Calculated properties

CuRbO (No. 139); r2SCAN meta-GGA; volume: 22 Å³/atom; vs lab value: volume 22.04 Å³/atom (diffraction)
VTi₅C₆ (No. 12); PBEsol+DMFT at 600 K with a fixed double counting; magnetic ions' share of the states at the poorer edge of the gap by DMFT, taken as 0 if there is no gap or a wide band sets it: 0.00 %
Pd₅Fe (No. 65), (1 3 1) surface; r2SCAN meta-GGA; work function: 5.0 eV
GaMnGe (No. 129); r2SCAN meta-GGA; formation energy: -0.1 eV/atom
PaTlO₃ (No. 221); HSE06 hybrid DFT; theoretical band gap: 4.1 eV
GaFeGe (No. 70); r²SCAN+DMFT at 600 K with a fixed double counting; magnetic ions' share of the states at the poorer edge of the gap by DMFT, taken as 0 if there is no gap or a wide band sets it: 0.00 %
Sr₂GeN₂ (No. 64); HSE06 hybrid DFT; theoretical band gap: 0.0 eV
MgNa₄Si₂Se₆ (No. 5), (1 1 0) surface; r2SCAN meta-GGA; surface energy: 0.4 J/m2
SnIn₂ZnP₄ (No. 121); r2SCAN meta-GGA; energy given off on taking up O2: 6.40 eV per molecule; mass that the first step takes up as O2: 23.8 %
PrK₂CsSb₂O₆ (No. 164); r²SCAN+rVV10; density: 4.48 g/cm³
Fe3Si2 (R-3m); r2SCAN meta-GGA; theoretical band gap: 0.0 eV
silver chromium diselenide (AgCrSe₂) (No. 160); r2SCAN meta-GGA; volume: 21 Å³/atom; vs lab value: volume 20.66 Å³/atom (4 K, diffraction)